Computed values

According to HSE06@PBE, SnGe3Te4 (space group C2/m, No. 12) has a calculated energy gap of 0.31 eV.

According to GW (G0W0 from PBEsol), GeSiN2O (space group P21) has a calculated energy gap of 5.71 eV.

According to HSE06@PBE, ReNCl4 (space group I4, No. 79) (uniaxially strained by +0.8% along [001]) has a calculated energy gap of 2.07 eV.

At the DFT-LDA level, layered LiCoO2 (+3% (0001) biaxial strain, out-of-plane dimension fixed) shows a calculated energy gap of 0.70 eV.

According to DFT (PBEsol), α-quartz GeO2 (space group P3121) has a calculated energy gap of 3.38 eV. When it is measured, the band gap is 6.6 eV (hexagonal, quartz type).

According to MS2, Y2GaInN4 (space group I-4m2, No. 119) has a calculated energy gap of 1.65 eV.

At the DFT (PBEsol) level, ScLuO3 (space group P3m1, No. 156) shows a calculated energy gap of 3.67 eV.

According to HSE06 hybrid DFT, CdSe (space group P63/mmc) has a calculated energy gap of 1.20 eV. As measured, CdSe (hexagonal, P63mc) has a band gap of 1.8 eV.

According to DFT-LDA, a sheet of PbSnO2 (+3.2% biaxial strain in its plane) has a calculated energy gap of 1.96 eV.

According to DFT (PBE), W4MoN5 (space group Amm2) (+1% uniaxial strain along [010]) has a calculated energy gap of 0.00 eV.

According to r2SCAN meta-GGA, Ru2PdNiSi8 (space group P2/m, No. 10) has a calculated energy gap of 0.00 eV.

According to DFT (PBE), Si3Al (space group I4/mmm, No. 139) (P = 8 GPa) has a calculated energy gap of 0.00 eV.

According to vdW-DF-cx, In3Na5O4 (space group C2/m, No. 12) has a calculated energy gap of 0.00 eV.

According to HSE06 hybrid DFT, K3Na3Au6As4 (space group Cm) has a calculated energy gap of 0.80 eV.

At the DFT (PBE) level, Li3Ag3Sn2 (space group Pmm2, No. 25) (biaxial ε∥ = +1%, (001) plane) shows a calculated energy gap of 0.00 eV.

At the HSE06@PBE level, K2TaNbO6 (space group P4/mmm, No. 123) (biaxial ε∥ = +2%, (001) plane) shows a calculated energy gap of 3.38 eV. Experimentally, unstrained KTa0.5Nb0.5O3 (alloy) has a band gap of 3.6 eV.

At the HSE03 level, a 2D form of InGaTe2 shows a calculated energy gap of 1.75 eV.

At the HSEsol level, zircon-type LuVO4 (space group I4_1/amd, No. 141) (uniaxially strained by +3% along [001]) shows a calculated energy gap of 4.25 eV. In the lab, LuVO4 (I41/amd) shows an optical gap of 3.76 eV (at an unstated temperature, by optical absorption, on a single crystal).

At the PBE0@PBE level, γ-SnF2 (space group P4_12_12, No. 92) (biaxial ε∥ = +2%, (001) plane) shows a calculated energy gap of 4.78 eV.

At the vdW-DF-cx level, LiScS2 (space group P3m1, No. 156) (biaxial ε∥ = +1%, (0001) plane) shows a calculated energy gap of 0.79 eV.

At the rev-vdW-DF2 level, HfWSe2Te2 (space group P3m1) shows a calculated energy gap of 0.00 eV.

At the r2SCAN meta-GGA level, PdSe (space group P42/m) (-1.2% uniaxial strain along [110]) shows a calculated energy gap of 0.00 eV. When unstrained PdSe (P42/m) is measured, the band gap is 0.2 eV (thermal gap).

According to HSE06@PBE, Sr2ZrSnO6 (space group I4/m, No. 87) (-2.4% (100) biaxial strain, out-of-plane dimension fixed) has a calculated energy gap of 6.50 eV.

According to r2SCAN meta-GGA, HfTiSi4 (space group Amm2, No. 38) (uniaxially strained by +1.5% along [100]) has a calculated energy gap of 0.00 eV.